Calculated properties

At the DD-RSH-CAM level, beta-Si3N4 in P63/m (at 3 GPa) shows a calculated E$_{g}$ of 7.1 eV. As measured, Si3N4 (amorphous) at ambient pressure has a band gap of 5.0 eV (approximate value).
At the HSE06 level, rhombohedral LaGaO3 in R-3c (+3.6% biaxial strain in the (0001) plane) shows a calculated minimum direct band gap of 4.700 eV. When unstrained LaGaO3 (Pnma) is measured, the band gap is 4.4 eV.